Computed values

At the r2SCAN meta-GGA level, the (21-31) surface of ErCdGa [P-62m] shows an E_surf of 1.30 J/m².
At the r2SCAN+rVV10 level, TlPr4Te3 [I4/mmm] shows an intermediate-to-maximum principal plasma frequency ratio of 1, a solar absorptivity of a planar surface of 56 %, a plasmonic quality factor −ε_1/ε_2 at 800 nm of 0.02, a reflectivity at 800 nm of 48 % and a ΔR between polarizations at 800 nm of 7 points.
According to r2SCAN meta-GGA, monoclinic gadolinia [C2/m] has a ΔE_f of -3.70 eV atom⁻¹. As measured, it has a formation enthalpy of -1820 kJ/mol, or -3.772 eV/atom (powder, 298.15 K, assessed combustion calorimetry).
At the r2SCAN meta-GGA level, Pt5HgP [P4/mmm] shows a majority-minus-minority spin polarisation of the current of 0.00 %, a smallest principal plasma frequency of 3.95 eV, a ħω_p (largest principal component) of 4.59 eV, a resistivity–MFP product of 15.6 10⁻¹⁶ Ω m², a ρλ along the best axis of 15.0 10⁻¹⁶ Ω m² and a resistivity × electron MFP, worst axis of 17.0 10⁻¹⁶ Ω m².
At the r2SCAN meta-GGA level, FeNiAl5 [Cmcm] shows a bulk elastic modulus of 135 GPa.
According to r2SCAN meta-GGA, Zr2Au2In [P4/mbm] has a shear modulus G of 46 GPa and a Young modulus of 124 GPa.
At the HSE06 hybrid DFT level, TiSn2O4 [P4_2/mbc] shows a calculated bandgap of 1.91 eV. In the lab, it shows a band gap of 1.5 eV (powder, surface photovoltage spectroscopy).
According to PBEsol, for one domain at 0 K, B4 magnesium sulphide has an unsigned longitudinal piezoelectric modulus d in the c direction of 17.9 pC/N.
At the HSE06 hybrid DFT level, Cs2GeSe3 [C2/m] shows a calculated bandgap of 2.67 eV.
According to Meep, on r2SCAN, PrNiZn [P-62m] has a WGP extinction ratio at 248 nm of 20.9 dB and a 248 nm transmittance as a wire-grid polarizer of 46 %.
According to Boltzmann equation in r2SCAN+rVV10, ZnAl2GeN4 [I-42m] has a fractional contribution of intermode tunnelling to κ_ph at T = 300 K from the phonon Boltzmann equation in r2SCAN of 0.22 %, a ratio of largest to smallest principal lattice thermal conductivity at 300 K from the phonon Boltzmann equation at the r²SCAN level of 1.12, a worst-direction phonon thermal conductivity k_ph at 300 K (Boltzmann transport, r2SCAN) of 76.51 W/mK, a mean phonon Γ/ω at 300 K (r2SCAN BTE) of 0.42 % and an isotropic average of the lattice thermal conductivity tensor at 300 K (Boltzmann transport, r2SCAN meta-GGA) of 82.80 W/mK.
At the r2SCAN meta-GGA level, Te2Se [P6_3mc] shows an average volume per atom of 31.9 A^3/atom.
At the r2SCAN meta-GGA level, CsPN2 [Cmce] shows an average volume per atom of 18.2 A^3/atom.
According to r2SCAN meta-GGA, SrNiPdBi2 [P2_1/m] has an electrical resistivity due to phonon scattering at 300 K in the direction of highest conductivity, calculated with r²SCAN of 27.91 μΩ cm.
At the HSE06+D3 level, Cd2TeS [R3m] shows a calculated bandgap of 0.92 eV.
At the the Bethe-Salpeter equation for an X-ray absorption spectrum (on r2SCAN's bands) level, Ca4TiN4 [P-1] (remark: at one of N's 4 sites) shows a BSE-calculated cross-section σ at the first peak of the nitrogen K-edge NEXAFS spectrum of 1.68 Mb.